[PBEsol, quasi-harmonic to first order] BaC6 [No. 166]: αL (directional mean, 300 K, PBEsol) = 4.7 ppm/°C, average linear thermal expansion coefficient from 300 to 1000 K calculated with PBEsol = 6.0 ppm/°C, PBEsol Grüneisen parameter γ at room temperature = 0.92
[r2SCAN] CaYSi4 [No. 191]: volume per atom = 19.7 Å³/atom
[r2SCAN] LiMgRhSn [F-43m]: formation energy per atom = -0.55 eV atom⁻¹
[HSE06] BaPb2Cl3F3 [P-62m]: volume per atom = 20.9 Å³/atom
[r2SCAN] orthorhombic BaBr2 [Pnma]: computed Eg^dir = 4.80 eV
[r2SCAN] BaLaCd2Ge2 [No. 164]: net spin moment = 0.06 μB per atom
[at 0 K, the Pockels tensor] Sr4Ga(CN2)N3 [No. 14]: maximum clamped Pockels coefficient r^S = 0.00 pm/V, n³r^S/ε in the optimum orientation (ε ∥ applied field) = 0.00 pm/V, maximum clamped electro-optic figure of merit n³r = 0.00 pm/V
[r2SCAN] Cs2PtP2 [No. 63]: volume per atom = 32.3 Å³/atom
[PBEsol] SrAu [No. 221]: formation energy per atom = -0.68 eV atom⁻¹
[r2SCAN] caesium tin bromide [No. 140]: electronic dielectric constant = 5.88
[r2SCAN] BaTiSi3O9 [No. 173]: net spin moment = 0.00 μB per atom
[r2SCAN] rubidium hexafluoroantimonate [No. 148]: frequency of the highest optical mode at q = 0 neglecting LO–TO splitting = 638 cm⁻¹, dominant Raman peak position (120–400 cm⁻¹ window) = 282 cm⁻¹, scattering efficiency S of the strongest band at Raman shifts from 120 to 400 cm⁻¹ = 15.4 10⁻⁹ per cm and steradian, differential Raman cross-section per unit volume summed over all non-LO lines between 120 and 400 cm⁻¹ = 25.3 10⁻⁹ per cm and steradian, fraction of the full spectrum's integrated Raman intensity due to the strongest line from 120 to 400 cm⁻¹ = 16 %
[r2SCAN's bands with HSE06's correction to the gap (with spin-orbit coupling)] KAuS [Cmcm], temperature: 300, carriers: holes, doping: 19: computed SOC-corrected band gap = 2.99 eV
[Boltzmann equation in PET-MAD (on a structure that the potential relaxed and DFT didn't)] SrZn2As2 [No. 164], temperature: 300, grain: 50: mean LTC at room temperature (phonon Boltzmann equation, machine-learned force field) = 4.70 W/(m·K), lattice contribution to the thermal conductivity at room temperature, maximum over all directions (Boltzmann transport, machine-learnt potential) = 5.20 W/(m·K), phonon thermal conductivity κph in the direction where it is lowest, from the Boltzmann equation with an ML potential at room temperature = 3.70 W/(m·K), MLIP-based Boltzmann-transport lattice thermal conductivity anisotropy (highest/lowest direction) at room temperature = 1.43, average lattice thermal conductivity without isotope scattering at room temperature from the Boltzmann transport equation with a machine-learned interatomic potential = 4.80 W/(m·K), MLIP-predicted mean relative line width of the phonon modes at room temperature from the Peierls-Boltzmann equation = 2.4 %
[r2SCAN] Li3MgPt2Ge2 [No. 160]: lowest plasma energy ħω_p over all polarisations = 6.80 eV, total solar absorptance of a smooth, flat surface = 27 %, LSPR quality factor −ε′/ε″ (λ = 633 nm) = 3.03, R at 633 nm = 83 %, luminous transmittance in daylight (10 nm film) = 74 %
[HSE06+D3] delafossite AgTaN2: computed Eg^dir = 2.05 eV, mass per unit volume = 10.07 g/cc, decomposition energy ΔEd (compound minus competing phases) = 278 meV per atom
[r2SCAN+rVV10] KAlGe [No. 129]: lowest plasma energy ħω_p over all polarisations = 0.16 eV, total solar absorptance of a smooth, flat surface = 63 %, LSPR quality factor −ε′/ε″ (λ = 633 nm) = 0.00, R at 633 nm = 37 %, luminous transmittance in daylight (10 nm film) = 35 %, absolute reflectance anisotropy between polarizations at 633 nm = 2 points
[r2SCAN] NaCaBN2 [No. 107]: volume per atom = 13.4 Å³/atom
[PBEsol, fully quasi-harmonic] ZrAl4C4 [No. 164]: mean linear thermal expansion coefficient at room temperature (full QHA, PBEsol) = 6.3 ppm/°C
[r2SCAN] calcium thiocyanate [No. 58]: volume per atom = 20.3 Å³/atom [experimental value: Ca(SCN)2 (C2/c): volume = 17.37 Å³/atom (diffraction)]
[r2SCAN, for the best-conducting or the mean polarisation] PdSn [No. 62]: lowest plasmon energy (best-conducting or mean polarization) = 15.07 eV
[PET-OMAD, anharmonic (SCPH) (on a structure that the potential relaxed and DFT didn't)] Cs2KNa3As2 [R-3m], temperature: 300: lowest static phonon frequency in the supercell at room temperature (SCPH, machine-learned potential) = -18 cm⁻¹, static ω of the softest cell-doubling phonon (T = 300 K, SCPH, ML potential) = -18 cm⁻¹, static frequency of the lowest Γ-point optical phonon, if polar, at room temperature from SCPH with a machine-learned potential = 27 cm⁻¹, anharmonicity metric σA (MLFF-based SCPH, T = 300 K) = 0.51
[r2SCAN] Si2(CN2)N2 [No. 41]: formation energy per atom = -0.77 eV atom⁻¹
[r2SCAN] YbZnGe [No. 186]: volume per atom = 19.9 Å³/atom